At the rev-vdW-DF2 level, trigonal ordered W₀.₅Mo₀.₅Te₂ in P-3m1, no. 164 shows a mean atomic volume of 25.4 Å³ per atom.
According to PBEsol, WZ InAs (+0.5% biaxial strain in the (11-20) plane) has a mean atomic volume of 28.4 Å³ per atom. In experiments on unstrained InAs (F-43m), the volume is 27.79 Å³/atom (diffraction).
According to PET-OMAD-S (machine-learned potential), orthorhombic Ba₃ZrTi₂O₉ in Pmm2, no. 25 (-1% uniaxial strain along [001]) has a mean atomic volume of 13.4 Å³ per atom.
At the CHGNet 0.3.0 (machine-learned potential) level, orthorhombic ordered Ge₀.₃₇₅Si₀.₆₂₅ in Amm2, no. 38 (+1.5% biaxial strain in the (001) plane) shows a mean atomic volume of 21.8 Å³ per atom.
According to PBE, tetragonal ZrGeO₄ in I-4m2, no. 119 has a mean atomic volume of 12.8 Å³ per atom. Experiment gives ZrGeO4 (I41/a) a volume of 10.41 Å³/atom (diffraction).
At the PBEsol level, orthorhombic InSb in Cmcm, no. 63 shows a mean atomic volume of 27.0 Å³ per atom. Experiment gives InSb (F-43m) a volume of 33.85 Å³/atom (diffraction).
At the MACE-MPA-0 (machine-learned potential) level, rhombohedral InBPSb in R3m, no. 160 shows a mean atomic volume of 22.3 Å³ per atom.
At the EAM (force field) level, tetragonal Fe₆PtAg in P4/mmm, no. 123 shows a mean atomic volume of 12.8 Å³ per atom.
According to PBEsol, orthorhombic BaPbTi₂O₆ in Amm2, no. 38 has a mean atomic volume of 12.5 Å³ per atom.
At the r2SCAN level, rhombohedral ZnSiN₂ in R3m, no. 160 shows a mean atomic volume of 10.5 Å³ per atom.
At the PBEsol level, orthorhombic ordered In₀.₅Al₀.₅P₀.₅As₀.₅ in Pmm2, no. 25 shows a mean atomic volume of 24.0 Å³ per atom.
According to PBE, cristobalite-like BPO₄ (+0.5% uniaxial strain along [100]) has a mean atomic volume of 11.1 Å³ per atom. In experiments on unstrained BPO4 (I-4), the volume is 10.38 Å³/atom (diffraction).
At the PBEsol level, trigonal ordered ZnS₀.₅Se₀.₂₅Te₀.₂₅ in P3m1, no. 156 (P3m1 order with 20% unlike pairs) shows a mean atomic volume of 22.0 Å³ per atom.
According to PBEsol, CdSnSe2 in P-4m2 has a mean atomic volume of 32.5 Å³ per atom.
At the MACE-MPA-0 (machine-learned potential) level, cubic TiS₂ in Fd-3m, no. 227 (-0.75% biaxial strain in the (001) plane) shows a mean atomic volume of 19.9 Å³ per atom. When unstrained TiS2 (C2/m) is measured, the volume is 39.12 Å³/atom (diffraction).
According to PBE, hexagonal ordered ZnSe₀.₅Te₀.₅ in P-6m2, no. 187 has a mean atomic volume of 21.9 Å³ per atom.
At the rigid-ion Morse (force field) level, CaMnSnO4 in Imma shows a mean atomic volume of 13.9 Å³ per atom.
At the PBE level, cubic LaPbAlHfO₆ in F-43m, no. 216 shows a mean atomic volume of 12.6 Å³ per atom.
At the r2SCAN level, Ag3Cu5O4 in C2 shows a mean atomic volume of 14.8 Å³ per atom.
According to PBE, hexagonal Tb₂Ni₇Si₃ in P6/mmm, no. 191 has a mean atomic volume of 13.9 Å³ per atom.
According to PBE, cubic ordered ZnTe₀.₂₅Se₀.₇₅ in P-43m, no. 215 has a mean atomic volume of 24.9 Å³ per atom.
According to PET-OMat-S (machine-learned potential), orthorhombic Li₂PbHfSe₄ in Pmm2, no. 25 (at 3 GPa) has a mean atomic volume of 22.3 Å³ per atom.
At the PBE level, rhombohedral ordered Hf₀.₇₅Ti₀.₂₅N in R-3m, no. 166 (+1.6% biaxial strain in the (10-10) plane) shows a mean atomic volume of 11.4 Å³ per atom.
At the PBE+D3(BJ) level, simple cubic Sb (started as R-3m) shows a mean atomic volume of 28.5 Å³ per atom. Experimentally, it has a volume of 31.55 Å³/atom (diffraction).